Simulation summary

InGa3N4 [R3m] / r2SCAN / density ρ 6.368 g/cm^3 / nearest-neighbor distance averaged over all atoms 1.960 Å / lattice constant a 3.263 Å / unit-cell parameter c 32.24 Å / N-site bond length averaged over the 4 nearest neighbours 2.006 Å
B2 RuAl [Pm-3m], -4.5% uniaxial strain along [111] / r2SCAN / average volume per atom 12.9 A^3/atom; vs observed: unstrained RuAl (Pm-3m): volume 13.39 Å³/atom (diffraction)
W2PtIr [Amm2] / PBEsol / average volume per atom 15.0 A^3/atom
Ca$_{2}$CdSeO$_{6}$ [R3, #146], fixed Ca$_{2}$CdTeO$_{6}$ cell / PBEsol / total (electronic + ionic) dielectric constant 19.4
ScAl2CNO [R-3m], -1.5% uniaxial strain along [11-20] / HSE06 / theoretical bandgap 0.95 eV
strontium thorium fluoride SrThF$_{6}$ [Fm$\bar{3}$m, #225] / DD-r²SCANH / theoretical lowest direct bandgap 12.87 eV
Ti3Au [P4/mmm], +2% biaxial strain in the (001) plane / PET-OMAD-S (machine-learned potential) / lowest zone-center optical phonon frequency (negative if imaginary) 97.99 cm^-1
Al2Ga2SnAs2Se [C2] / PET-MAD-S 1.6 (machine-learned potential) / transverse acoustic velocity v$_{T}$ in polycrystalline form 2.701 km s⁻¹ / Debye temperature from elastic constants 306.2 K
L12 FePd$_{3}$, 5 GPa / PBEsol / electronic density of states near the Fermi level (within about 0.2 eV) 0.927 states/eV per atom / mean Fermi velocity ⟨v$_{F}$⟩ 2.971 10⁵ m/s / degree of spin polarisation around E$_{F}$ -48.98 % / maximum site-projected spin moment 3.302 μB; vs observed: FePd3 (Pm-3m) at ambient pressure: ordered moment 2.86 μB (for Fe, ordered alloy, neutron diffraction)
strontium ruthenium cobalt arsenide SrRuCoAs$_{2}$ [I$\bar{4}$m2, #119] / PBEsol / electronic density of states near the Fermi level (within about 0.2 eV) 0.433 states/eV per atom / modulus of rigidity (Hill average) 44.55 GPa / aggregate Young's modulus Y (VRH) 114.5 GPa / elastic modulus C$_{11}$ 184.8 GPa / elastic modulus C$_{12}$ 71.94 GPa / elastic modulus C$_{13}$ 61.00 GPa
calcium zinc tungsten oxide Ca$_{2}$ZnWO$_{6}$ [I4/m, #87] / LDA / harmonic mean of the directional hole effective masses 0.702 m₀
SiGe$_{4}$C [P3m1, #156] / LDA / average volume per atom 17.9 A^3/atom